At the MS1 level, the (010) surface of Hg2ZnSeTe2 [Cm] (8.8 Å film) (remark: doubtful: it includes the strain energy of another functional's geometry) shows a specific surface energy of 0.2 J m-2.

At the DFT (r2SCAN) level, the (100) surface of Rb2PdSSe [Imm2] (3.7 Å film) shows a VBM depth below vacuum of 3.7 eV.

According to DFT (PBEsol), the (010) surface of GdRu2B2 [Fddd] (6.7 Å film) has a specific surface energy of 2.3 J m-2.

At the hybrid DFT (HSE06) level, the (100) surface plane of Ca4PbTe5 [I4/mmm, tetragonal] (4.5 Å thick film) shows a calculated energy band gap of 2.5 eV.

At the DFT (PBEsol) level, a neutral vacant Ni site (site 5 of 6) in Pt5Ni6 [P1, triclinic] (33-atom simulation cell) shows a density of states within about 0.4 eV of the Fermi energy of 1.486 states/eV per atom, a spin polarization near the Fermi level of -39.13 %, a total spin moment per cell of 16.65 μ_B and a maximum site-projected spin moment of 0.782 μ_B.

At the hybrid DFT (HSE06) level, PbSe2 [Pnnm, orthorhombic] shows a calculated widest DOS gap near the Fermi level E_F of 0.753 eV and a calculated occupied-unoccupied gap of 0.753 eV.

At the hybrid DFT (HSE06) level, the (001) surface plane of B1 KBr (19.7 Å thick film) shows a calculated energy band gap of 5.5 eV. Experimentally, bulk KBr (Fm-3m) has a band gap of 7.4 eV.

According to hybrid DFT (HSE06), a (010) film of Ba3Cu2O5 (thickness t ≈ 8 Å (ordered-cell indices), Sr substitution at the outermost Ba sites) has a net magnetization of 0.1 μ_B/atom.

According to rev-vdW-DF2, a Mo substitutional on Nb in a sheet of PdNb2Te6 (substituted fraction x = 1/6) has an E_vac − E_F of 4.6 eV.

According to PET-OMat-S (machine-learned potential), the (001) surface plane of ZrTiN [C2/m, monoclinic] (4.9 Å thick film) has a specific surface energy of 1.6 J m-2.

At the DFT (PBEsol) level, Mo5Al [C2/m] shows a density of states within about 0.4 eV of the Fermi energy of 0.625 states/eV per atom, a shear modulus (VRH average) of 109.4 GPa, an isotropic Young's modulus in the Voigt–Reuss–Hill (VRH) scheme of 285.1 GPa, a Poisson's ratio (Hill) of 0.303, a longitudinal sound velocity v_l (polycrystalline) of 6.469 km s⁻¹ and a S-wave velocity of the polycrystalline material of 3.442 km s⁻¹.

According to r2SCAN0, CdZn6Se3Te4 [R3m, rhombohedral] has a calculated widest DOS gap near the Fermi level E_F of 1.950 eV and a calculated occupied-unoccupied gap of 1.950 eV.

According to PBEsol+DMFT, the (110) surface plane of L21 MgNi2Sb (8.6 Å thick film) has a largest screened d-shell local moment in the paramagnetic phase of 0.074 μ_B, a maximum instantaneous local moment of a d shell of 0.899 μ_B and a quasiparticle mass enhancement of 1.284.

According to HSE12, In2Al5P3As4 [R3m, rhombohedral] has a calculated widest DOS gap near the Fermi level E_F of 2.166 eV and a calculated occupied-unoccupied gap of 2.166 eV.

At the hybrid DFT (HSE06) level, AgCu2MnSe4 [I-42m, tetragonal] shows a maximum site-projected spin moment of 3.732 μ_B.

According to DFT (PBEsol), the (010) surface of NbSi2C3 [Imm2] (9.7 Å film) has a density of states within about 0.2 eV of the Fermi energy of 0.271 states/eV per atom.

At the DFT-LDA level, ordered Pt5In2.5Ga0.5 [P2/m, monoclinic] (remark: doubtful: it includes the strain energy of another functional's geometry) shows a formation energy of -0.4 eV atom⁻¹.

At the PBEsol+D3(BJ) level, CdIn2SnP4 [I-42m, tetragonal] shows a cell volume per atom of 24 Å³/atom.

At the DFT (PBEsol) level, a neutral Co vacancy in CrCoPt2 [P4/mmm] (32-atom cell, from the pure elements) (remark: doubtful) shows an E_form of 1.2 eV.

At the DFT (PBEsol) level, a Hg substitutional on Na (6-fold site) in Na2ZnGe2S6 [Cc, monoclinic] (substituted fraction x = 1/8) shows a total spin moment per cell of 0.986 μ_B and a maximum site-projected spin moment of 0.269 μ_B.

According to DFT (PBEsol), Ti2CoAl3 [P63/mmc, hexagonal] has a second-order elastic constant C13 of 80.95 GPa, a second-order elastic constant C33 of 269.7 GPa, a second-order elastic constant C44 of 108.2 GPa, a maximum site-projected spin moment of 0.525 μ_B and a Poisson's ratio (Hill) of 0.209.

According to DFT-LDA, a sheet of NbGeTe4 [Cmc21, orthorhombic] (number of layers: 1) has an E_vac − E_F of 4.6 eV.

At the MS1 level, SnGe9Si2 [Cm, monoclinic] shows a calculated occupied-unoccupied gap of 0.145 eV.

According to DFT (PBEsol), Gd3YO6 [R-3, rhombohedral] has a lattice parameter a of 9.656 Å and a lattice parameter c of 11.33 Å.